First-principles data

[r2SCAN meta-GGA] ScHfRu2 (space group #225): bulk modulus K = 184 GPa
[r²SCAN+rVV10] CuMgInTe3 (space group #122): ΔH_f = -0.55 eV atom⁻¹
[r2SCAN meta-GGA] Dy2Ga2Al (space group #12): ΔH_f = -0.70 eV atom⁻¹
[r2SCAN meta-GGA] ErIrP (space group #62): modulus of elasticity in shear = 97 GPa, Young's modulus (Y) = 245 GPa
[HSE06 hybrid DFT] KSnAs (space group P63mc): theoretical min. direct gap = 0.83 eV, theoretical band gap with SOC = 0.76 eV; vs experiment: band gap 0.65 eV (powder, diffuse reflectance)
[r²SCAN+rVV10] ScIn3S6 (space group #146): D_calc = 4.43 g/cc, E_compound − E_competing phases = 28 meV/atom, cohesive energy per atom = 4.15 eV atom⁻¹
[HSE06 hybrid DFT] MgBe2Te3 (space group #9): K_HSE06 = 51 GPa, G_HSE06 = 28 GPa, Young's modulus calculated with HSE06 = 71 GPa
[r2SCAN meta-GGA] Fe5In2Si (space group #139): modulus of elasticity in shear = 43 GPa, Young's modulus (Y) = 115 GPa
[the study of doping limits (r²SCAN, against HSE06's band edges)] Sr7W4O19 (space group C2/m): VBM-referenced Fermi energy at the hole-doping limit = 1.70 eV
[r2SCAN meta-GGA] Ti2AuBe2 (space group #127): ΔH_f = -0.39 eV atom⁻¹
[r2SCAN meta-GGA] ordered PbTe0.5Se0.5 (10-14) (space group #166): IP = 4.71 eV
[r²SCAN+U, scaled to measurement] BaCa2Si3O9 (space group P-1): Mn²⁺ emission energy (r2SCAN+U) = 2.14 eV